Computed values

PET-OMat-S (machine-learned potential) gives orthorhombic W$_{3}$Rh$_{5}$ (Amm2, no. 38) an average volume per atom of 14.7 Å3/atom.
r2SCAN gives trigonal HfZr$_{2}$SiC$_{4}$ (P3m1, no. 156) (+1.5% biaxial strain parallel to (11$\bar{2}$0)) an average volume per atom of 15.1 Å3/atom.
In the lab, MgGeO3 (C2/c) shows a volume of 10.88 Å³/atom (293 K, diffraction). PBEsol predicts that perovskite magnesium metagermanate (Pnma, no. 62) has an average volume per atom of 9.3 Å3/atom.
SCAN+rVV10 predicts that hexagonal ThIn$_{2}$F$_{6}$ (P$\bar{6}$2m, no. 189) has an average volume per atom of 16.8 Å3/atom.
PET-OMat-S (machine-learned potential) gives rhombohedral Sc$_{3}$Ga$_{2}$Al$_{2}$N$_{7}$ (R$\bar{3}$m, no. 166) an average volume per atom of 10.1 Å3/atom.
SevenNet-0 (machine-learned potential) gives tetragonal HfPdGa$_{2}$ (P4/mmm, no. 123) an average volume per atom of 16.8 Å3/atom.
In experiments on unstrained ZrO2 (Pca21), the volume is 11.28 Å³/atom (diffraction). PBEsol gives ferroelectric orthorhombic zirconium dioxide (+0.5% biaxial strain parallel to (010)) an average volume per atom of 11.3 Å3/atom.
BEEF-vdW gives tetragonal Sr$_{2}$ScTaO$_{6}$ (I4/m, no. 87) an average volume per atom of 13.5 Å3/atom.